NdRu3B2 (space group #191)
functional: DFT (r2SCAN)
remark: 4f levels left out
calculated VBM–CBM gap: 0.00 eV

SrCl2 (strontium dichloride) (space group #129)
functional: hybrid DFT (HSE06)
calculated E_g^dir: 5.93 eV
expt.: SrCl2 (Fm-3m): band gap 7.5 eV (Cl K and L2)

BaAl2Se4 (space group #66)
functional: DD-RSH-CAM with spin-orbit coupling
calculated VBM–CBM gap: 4.63 eV

In3SnCl5 (space group #7)
functional: r2SCAN+rVV10
energy cost of exfoliation per unit area (ΔE_exf): 14.7 meV Å⁻²

BiCu3S3 (space group #19)
functional: r2SCAN+rVV10
V/N: 18.6 Å³/atom
expt.: volume 19.26 Å³/atom (diffraction)

Zn3AsICl2 (space group #6)
functional: hybrid DFT (HSE06)
calculated VBM–CBM gap: 2.28 eV

AcNpO4 (space group #12)
functional: DFT (r2SCAN)
ΔE_f: -3.55 eV per atom

Th3In5Po2(0 0 1) slab (space group #139)
functional: RPBE
RPBE adsorption energy of C: 3.29 eV
E_ads of CO (RPBE): -0.44 eV
energy of adsorption of C minus that of CO using the Hammer–Hansen–Nørskov revised PBE (RPBE) functional: 3.73 eV

ZnTe (dopant: As, doping density: 10^19.35/cm³, growth: 1000 °C at anion share 0.35)
functional: VASP (PBEsol)
log10 of the hole concentration in cm⁻³: 19.36
acceptor energy level: 0.0447 eV
log10(compensating charge concentration [cm^-3]): 14.42
chemical-potential supersaturation: -0.577 eV

WS2 (dopant: As, doping density: 10^19/cm³, growth: 900 °C at anion share 0.1)
functional: VASP (PBEsol)
remark: an upper limit
log10(compensating charge concentration [cm^-3]): 12

MoS2 doped to 10^19 cm⁻³ with niobium and grown at 1100 °C in 10^0 bar of hydrogen with the anion chemical potential a fraction 0.85 of the way from the anion-poor to the anion-rich limit
functional: our DFT code (r2SCAN)
remark: hydrogen from H2 or its compound with the anion, whichever gives it the lower chemical potential
log10 of the hole concentration in cm⁻³: 18.46
acceptor energy level: 0.0980 eV
log₁₀ of the solute saturation concentration in cm⁻³: 20.89
chemical-potential supersaturation: -1.11 eV

olivine-type Mg2GeSe4
functional: hybrid DFT (HSE06)
calculated VBM–CBM gap: 2.41 eV
expt.: band gap 2.02 eV (orthorhombic, single crystal)